DFT results

C26H26S2 (space group P-1, no. 2), under an applied pressure of 1 GPa by r2SCAN+D3(BJ) (remark: doubtful: two programs disagree under rVV10) → electron effective mass m* 2.97 m_e
AgC2N3 (silver dicyanamide) (space group Pnma, no. 62), under an applied pressure of 8 GPa by M06-HF → computed min. direct gap 10.48 eV
LaIrCoSi2 (space group I-4m2, no. 119) by MACE-MPA-0 (machine-learned potential) → bulk elastic modulus 128 GPa
Pb2HfSnO6 (space group P4/mmm) by MACE-MPA-0 (machine-learned potential) (remark: without LO-TO splitting) → top zone-centre optical mode 716 cm-1
GeSnC (space group I-4m2, no. 119) by HSE06 → density of states within about 0.2 eV of the Fermi energy 0.209 states/eV per atom
KLaHf2O6 (space group Amm2, no. 38) by r2SCAN → orientationally averaged effective hole mass (harmonic average) 1.368 m_e
Mn6Fe3Co2Ni (space group Cm, no. 8), +1.5% (001) biaxial strain by PBEsol → density of states within about 0.4 eV of the Fermi energy 1.360 states/eV per atom, strain energy 7.639 meV per atom, half-trace of the in-plane stress tensor (compression negative) 7.820 GPa
La2NiSnO6 (space group P4/mmm, no. 123) by r2SCAN → maximum spin magnetic moment on a single atom 1.674 μB
CsRbPtH4 (space group I-4m2) by mBJ (remark: doubtful) → orientationally averaged effective hole mass (harmonic average) 9.257 m_e
Nb2WMo6 (space group C2/m) by PBEsol → a-axis lattice constant 13.04 Å, unit cell dimension b 4.462 Å, c-axis length 5.248 Å, ρ 11.04 g/cm^3, nearest-neighbor distance averaged over all atoms 2.723 Å, angle between the a and c axes of the conventional cell 111.4 degrees
Nb2Mn (space group P-3m1, no. 164) by rSCAN → density of states within about 0.2 eV of the Fermi energy 0.729 states/eV per atom
CuInTe2 (copper indium telluride) (space group Pmn21, no. 31), +3% (001) biaxial strain by PBEsol → mean atomic volume 30 Å3/atom; vs observed: unstrained CuInTe2 (I-42d): volume = 29.33 Å³/atom (diffraction)